Within BEEF-vdW, Al5Sb3As2 (space group Cm) (+2.25% biaxial strain in the (001) plane) is found to have a theoretical bandgap of 1.0 eV. Within PET-MAD-S 1.6 (machine-learned potential), Al$_5$P$_2$Sb$_3$ (space group R3m, #160) is found to have a Hill-averaged shear modulus G$_H$ of 32.28 GPa, a Young's modulus (Voigt–Reuss–Hill average) of 82.07 GPa, a c$_{11}$ of 104.6 GPa, a c$_{12}$ of 37.38 GPa, a c$_{13}$ of 32.95 GPa and a c$_{33}$ of 123.3 GPa. Within DFT (LDA), Ga$_5$InP$_6$ (space group P31m, #157) is found to have a direction-averaged hole mass m$_h$ (harmonic mean) of 0.211 m_e. TaNbCSn (space group P$\bar{3}$m1, #164) was studied in DFT-PBEsol (remark: without LO-TO splitting), where its highest optical phonon frequency at Γ equals 670 1/cm. Within DFT (LDA), WTiNaKN$_4$ (space group I$\bar{4}$, #82) is found to have a theoretical bandgap of 2.2 eV. Within DFT (r2SCAN), ZnHgMg$_2$Te$_4$ (space group P3m1, #156) is found to have an atomic volume of 33 Å3/atom. Within DFT (r2SCAN), RbKH2I4 (space group I222) is found to have a lowest optical-branch frequency at the BZ center (negative for an imaginary mode) of 25.65 1/cm, an average high-frequency dielectric constant of 3.244 and a long-wavelength refractive index n$_∞$ averaged over polarisation directions of 1.801. Within DFT (r2SCAN), SnGaPdLa (space group R3m, #160) is found to have an electrical resistivity at 300 K of 29 μΩ cm. Within DFT-PBEsol, ZrHgS2 (space group R-3m) is found to have an atomic volume of 24 Å3/atom. NiAs-type AlAs (space group P63/mmc) (+2.4% biaxial strain in the (0001) plane, other dimensions held) was studied in DFT (LDA) (remark: without LO-TO splitting), where its highest optical phonon frequency at Γ equals 390 1/cm. Measurements on unstrained AlAs (zinc blende, F-43m) find a highest zone-centre phonon of 363 cm⁻¹ (Raman). Cu$_3$W (space group Pm$\bar{3}$m, #221) was studied in hybrid DFT (HSE06), where its magnetic moment equals 0.5 μB/atom. Within DFT (r2SCAN), CuGaSnSe4 (space group I-4) (on the lattice of CuAlSnSe4) is found to have a lowest optical-branch frequency at the BZ center (negative for an imaginary mode) of 68.37 1/cm. Within hybrid DFT (HSE06), NbHfY$_2$Si$_2$ (space group P$\bar{4}$m2, #115) (remark: doubtful: it includes the strain energy of another functional's geometry) is found to have a formation enthalpy of -0.7 eV atom⁻¹. PbTe (lead(II) telluride) (space group P6$_3$/mmc, #194) ((11$\bar{2}$0) biaxial strain, ε = +1.2%) was studied in DFT (r2SCAN), where its lowest optical-branch frequency at the BZ center (negative for an imaginary mode) equals -40.94 1/cm. Ru$_2$HfGe (space group Fm$\bar{3}$m, #225) was studied in PET-OMAD-S (machine-learned potential), where its bulk elastic modulus equals 223 GPa. Within rVV10, PbSnCd$_2$Ge$_2$P$_2$As$_2$ (space group P1, #1) ((100) biaxial strain, ε = -1.6%) is found to have a D(E) averaged from about 0.2 eV below to about 0.2 eV above E$_F$ of 0.106 states/eV per atom. Within N12-SX, SnS$_2$ (tin(IV) sulfide) (space group R$\bar{3}$m, #166) ((0001) biaxial strain, ε$_∥$ = +1.6%, ε$_⊥$ = 0) is found to have a theoretical bandgap of 2.2 eV. Measurements on unstrained SnS2 (2H polytype, hexagonal layered, P-3m1) find a band gap of 2.25 eV (single crystal, 300 K, FTIR optical absorption). Within DFT (r2SCAN), ScVO$_4$ (scandium orthovanadate) (space group I4$_1$/amd, #141) (in the DyVO$_4$ lattice) is found to have a lowest optical-branch frequency at the BZ center (negative for an imaginary mode) of 17.99 1/cm. In$_3$Co$_2$Ni (space group P4/mmm, #123) was studied in DFT (r2SCAN), where its theoretical bandgap equals 0.0 eV. Within DFT (r2SCAN), Ba4CaSc3Sb4 (space group I-42m) is found to have a formation enthalpy of -0.9 eV atom⁻¹. Within DFT (LDA), AuTi$_3$ (space group I4/mmm, #139) (remark: doubtful) is found to have an average band velocity magnitude at E$_F$ of 1.748 10⁵ m/s. Within DFT-PBEsol, Au$_4$Tl$_2$KRbTe$_4$ (space group C2/m, #12) is found to have a formation enthalpy of -0.4 eV atom⁻¹. Zr$_2$Si$_3$C$_4$Ge (space group I$\bar{4}$m2, #119) was studied in revTPSS (remark: doubtful: it includes the strain energy of another functional's geometry), where its formation enthalpy equals 0.0 eV atom⁻¹. ZnSe (space group P63/mmc) was studied in DFT-PBEsol, where its D(E) averaged from about 0.2 eV below to about 0.2 eV above E$_F$ equals 0.157 states/eV per atom and its average band velocity magnitude at E$_F$ equals 3.542 10⁵ m/s. Within DFT-PBEsol, AlGaCuIr (space group Cmme, #67) is found to have an electrical resistivity at 300 K of 22 μΩ cm. Within hybrid DFT (HSE06), InIrRuHf (space group F$\bar{4}$3m, #216) is found to have a D(E) averaged from about 0.2 eV below to about 0.2 eV above E$_F$ of 0.057 states/eV per atom. LaRh2B2N (space group I4/mmm) was studied in MACE-MPA-0 (machine-learned potential), where its atomic volume equals 13 Å3/atom. Within AM05, orthorhombic IrV is found to have a D(E) averaged from about 0.2 eV below to about 0.2 eV above E$_F$ of 0.682 states/eV per atom and an average band velocity magnitude at E$_F$ of 2.784 10⁵ m/s. Within DFT (r2SCAN), PtV$_5$ (space group Cmmm, #65) is found to have a formation enthalpy of -0.3 eV atom⁻¹. HfSiO$_4$ (hafnium orthosilicate) (space group I4$_1$/amd, #141) was studied in hybrid DFT (HSE06), where its theoretical smallest direct gap equals 7.562 eV. Zn3S2Se (space group R3m) was studied in hybrid DFT (HSE06), where its theoretical smallest direct gap equals 2.749 eV. Al$_5$As$_3$Sb$_2$ (space group R3m, #160) was studied in PET-OMAD-S (machine-learned potential), where its formation enthalpy equals -0.3 eV atom⁻¹.